Calculated properties

Calculations on Ga2In2As3Sb in Fmm2 with HSE06 yield a theoretical band gap of 0.4 eV. Calculations on HgZn3Se2Te2 in P3m1 with TPSSh yield a theoretical band gap of 0.4 eV. With MVS, we obtain for CdTlAsSe in R3m a theoretical band gap of 0.5 eV. With HSE06, we obtain for Hf2PdIn in P4/mmm a theoretical band gap of 0.0 eV. Calculations on GeSn2Te3 in P-3m1 with r²SCAN0 yield a theoretical band gap of 0.9 eV. Calculations on Cs2ThCl5I in I4mm with PBEsol yield a theoretical band gap of 3.9 eV. With CAM-B3LYP, we obtain for AgTl4AlSe8 in P-42m a theoretical band gap of 3.1 eV. Calculations on VRu3 in Pm-3m with LDA (VWN) yield a theoretical band gap of 0.0 eV. Calculations on Zn5S2SeTe2 in R3m with HSE06 yield a theoretical band gap of 1.3 eV. Calculations on TiSe2 in P63mc (+1.6% biaxial strain in the (0001) plane) with HSE06+D3(BJ) yield a theoretical band gap of 0.0 eV. When unstrained TiSe2 (1T, normal state (1x1x1), P-3m1) is measured, the band gap is 0.08 eV (300 K, ARPES). Calculations on K2MgSiS4 in I-42m with DD-PBE0 yield a theoretical band gap of 5.6 eV. Calculations on Ta3WCo2 in Fmm2 (-1.5% biaxial strain in the (001) plane) with HSE06 yield a theoretical band gap of 0.0 eV. Calculations on Heusler Co2MnGa in Fm-3m (+4.5% uniaxial strain along [111]) with HISS yield a theoretical band gap of 0.0 eV. Measurements on unstrained Co2MnGa (Fm-3m) find a band gap of 0 eV (a metal, no gap). With HSE06, we obtain for wurtzite InAs (-1.6% uniaxial strain along [0001]) a theoretical band gap of 0.5 eV. When InAs (wurtzite, P63mc) is measured, the band gap is 0.44 eV (nanostructure, 300 K, polarized photocurrent spectroscopy). Calculations on Rb4Sn3GeSb2Bi2 in Cm with HISS yield a theoretical band gap of 0.4 eV. Calculations on TaMoN2 in Pmn21 with r²SCAN yield a theoretical band gap of 0.0 eV. With r²SCAN+D3(BJ)-ATM, we obtain for Ca2MgN2 in C2/m (-1% biaxial strain in the (001) plane) a theoretical band gap of 0.5 eV. Calculations on CdI2-type HfSe2 (+1.5% biaxial strain in the (0001) plane, other dimensions held) with HSE06+D3(BJ) yield a theoretical band gap of 1.3 eV. In the lab, unstrained HfSe2 (P-3m1) shows a band gap of 1.13 eV. Calculations on BaCa3Ge8 in R32 (-3% uniaxial strain along [0001]) with HSE06 yield a theoretical band gap of 0.0 eV. With rSCAN, we obtain for Ag2Ga2GeO6 in C2/m (at 9 GPa) a theoretical band gap of 1.6 eV. With PBEsol+DMFT, we obtain for MgNiCuSn in F-43m a theoretical band gap of 0.0 eV. Calculations on H in P63/mmc with sX-LDA yield a theoretical band gap of 8.5 eV. In the lab, H2 (solid, P63/mmc) shows an optical gap of 10.9 eV (electronic excitation threshold at zero pressure). Calculations on SnCdSe2 in P-4m2 with rVV10+SOC yield a theoretical band gap of 0.1 eV. With LDA, we obtain for YInSTe in R3m a theoretical band gap of 0.9 eV. Calculations on KGaGeSe3S in P1 with HSE06 yield a theoretical band gap of 3.2 eV. With HSE06, we obtain for CdHgO2 in R-3m a theoretical band gap of 2.0 eV. With HISS, we obtain for In4PAs2Sb in P-42m a theoretical band gap of 0.6 eV. With HSE06, we obtain for KBaAs in F-43m a theoretical band gap of 1.6 eV. With r²SCAN, we obtain for V2Mn3Al in Cmmm (remark: doubtful) a theoretical band gap of 0.0 eV. Calculations on Ca2RuNiGe2 in P-4m2 with HSE06 yield a theoretical band gap of 0.0 eV. With DD-r²SCANH, we obtain for Li2HgSnSeTe3 in Cm (+2.4% uniaxial strain along [010]) a theoretical band gap of 1.3 eV. Calculations on Li6YLuAs4 in C2/m (+2% biaxial strain in the (100) plane) with PBEsol (remark: doubtful: the gap is so narrow that the bands may be crossed or inverted) yield a theoretical band gap of 0.0 eV.